DFT results

Within DFT (PBEsol), a VGe2Sb(11-20) slab (R3m) (5.4-Å-thick slab) (remark: doubtful) is found to have a minimum atomic pair distance r_min of 2.249 Å.
Mg3ZnGe4O12 (C2) was studied in SevenNet-l3i5 (machine-learned potential), where its ΔE_f equals -1.99 eV/atom.
Within PBE0@PBE, Cs2SiAs2 (Ibam) is found to have a theoretical maximum bandgap in the neighbourhood of the Fermi energy of 2.497 eV and a theoretical energy separation between the highest filled and lowest empty states of 2.497 eV.
A neutral vacant oxygen site (Va_O) (next to 1 Ga and 3 In) in AlIn2GaO6 (P-6m2) (40 atoms per supercell, pure elements as reference) was studied in DFT (PBE), where its E_form equals 4.14 eV.
Within optB88-vdW, LuRu2Si2 (I4/mmm) is found to have a D(E) averaged from about 0.4 eV below to about 0.4 eV above E_F of 0.480 states/eV per atom.
NbW2O8 (Amm2) was studied in PET-OMat-S (machine-learned potential), where its cell volume per atom equals 12.3 Å^3/atom.
A substitutional chlorine impurity at the sulfur site (Cl_S) (site 1 of 4) in Cd3Zn3S4Se2 (P3m1) (1 in every 12 substituted) was studied in PBE+D3(BJ) (remark: doubtful: it includes the strain energy of another functional's geometry), where its substitutional energy equals 0.87 eV.
Within SevenNet-0 (machine-learned potential), SnGeSi4O12 (C2) (remark: doubtful: the cell and its end members may not have kept one structure) is found to have a GeSi2O6–SnSi2O6 mixing energy (C2 endmembers as reference) of 2.226 meV per atom.
A substitutional nitrogen impurity at the oxygen site (N_O) in CdIn2O4 (I4_1/amd) (1 in every 16 substituted) was studied in PBEsol+D3 (remark: doubtful: it includes the strain energy of another functional's geometry), where its substitutional energy equals 4.63 eV.
A neutral vacant sulfur site (Va_S) in WMoSSe3 (P3m1) (24 atoms per supercell, pure elements as reference) was studied in PBE+D3(BJ), where its E_form equals 3.78 eV.
A free-standing 2D crystal of TlGaTeS (R3m) (layer count 4) was studied in r²SCAN+SOC (remark: doubtful), where its work function φ equals 4.51 eV.
A free-standing 2D crystal of CuSnO2 (P4mm) (1L) was studied in PBE+D3(BJ) (remark: doubtful), where its cleavage energy E_cl equals 0.36 J m-2.
Within MACE-MPA-0 (machine-learned potential), Re3MoO12 (P4/mmm) is found to have a bulk modulus B_0 of 211 GPa.
Within r2SCAN meta-GGA, an alpha-Li2O(111) slab (8.0-Å-thick slab) (remark: doubtful: it includes the strain energy of another functional's geometry) is found to have a surface energy γ of 0.66 J m-2.
Zr4Ni7Ge6 (Im-3m) was studied in DFT (PBE), where its density equals 8.006 g/cm^3, its mean nearest-neighbour (NN) spacing equals 2.551 Å, its unit-cell parameter a equals 7.950 Å and its average bond length from Zr to its 12 closest atoms equals 2.835 Å.
Within DFT (PBEsol), CoCu2 (Fm-3m) is found to have a magnetic moment per atom of 0.55 Bohr magnetons per atom.
Within DFT (PBEsol), a CoNiGe2(010) slab (Pmc2_1) (11.9-Å-thick slab) is found to have a D(E) averaged from about 0.2 eV below to about 0.2 eV above E_F of 0.401 states/eV per atom.
Within DFT (PBEsol), a VSe(10-10) slab (P6_3/mmc) (12.7-Å-thick slab) is found to have a D(E) averaged from about 0.2 eV below to about 0.2 eV above E_F of 1.060 states/eV per atom, a spin polarisation near the Fermi level of 51.31 % and a maximum local spin moment of 1.750 Bohr magnetons.
Within DFT (PBEsol), CrF3 (R-3c) is found to have a unit-cell parameter a of 4.909 Å and a c of 13.22 Å. Experiment gives CrF3 (R-3c) a = 4.98, c = 13.22 Å (trigonal).
Within PET-MAD-S 1.6 (machine-learned potential), a neutral vacant titanium site (Va_Ti) in B1 TiC (32-atom cell, Ti-rich growth conditions) is found to have an E_form of 8.94 eV.
Within DFT-LDA, the (11-20) surface of CdZnSe2 (P3m1) (8.3 Å film) is found to have a surface energy γ of 0.38 J m-2.
Within r²SCAN+D3(BJ), SnSTe (P3m1) is found to have a unit-cell parameter a of 3.881 Å and a c of 25.34 Å.
Within r2SCAN meta-GGA, a Ge2Sb2Te5(010) slab (Cm) (9.0-Å-thick slab) (remark: doubtful: the cell's symmetry or starting geometry may have kept it from a lower structure) is found to have a work function φ of 4.77 eV. Measurements on Ge2Sb2Te5 (metastable rock salt, Fm-3m) find a work function of 5.1 eV (film, (111) face, laser photoemission).
Within DFT (PBEsol), a neutral vacant hafnium site (Va_Hf) in HfZrCN (R3m) (28-atom supercell) is found to have a D(E) averaged from about 0.4 eV below to about 0.4 eV above E_F of 0.177 states/eV per atom.
Be6ZnCdO8 (Imm2) was studied in PBE+D3 (remark: doubtful: it includes the strain energy of another functional's geometry), where its ΔE_f equals -2.20 eV/atom.
A neutral vacant oxygen site (Va_O) in cubic BaSnO3 (40-atom supercell) was studied in HSE06@PBE, where its theoretical maximum bandgap in the neighbourhood of the Fermi energy equals 1.075 eV and its theoretical energy separation between the highest filled and lowest empty states equals 0.524 eV. Experiment gives undoped BaSnO3 (perovskite, Pm-3m) a band gap of 3.1 eV.
AlIn2Ga2P3As2 (Cm) was studied in r2SCAN meta-GGA, where its theoretical band gap equals 1.13 eV.
SiSn (P-6m2) was studied in SCAN, where its theoretical band gap equals 0.34 eV.
Within DFT (PBEsol), neutral interstitial cobalt (Co_i) in Co3S4 (I4_1/amd) (28-atom cell, Co-rich growth conditions) is found to have an E_form of 0.40 eV.
2H-SnS2 was studied in PBE+D3(BJ), where its theoretical smallest direct gap equals 1.700 eV. Experiment gives it a smallest direct gap of 2.88 eV (CdI2 type (C6), direct transition, optical absorption).
InGaPSb (Cm) was studied in PET-OMAD-S+D3(BJ) (machine-learned potential), where its cell volume per atom equals 25.9 Å^3/atom.
Within mBJ, Ag4Ga4S6TeSe (P1) is found to have a conduction-band effective mass of 0.23 m_e.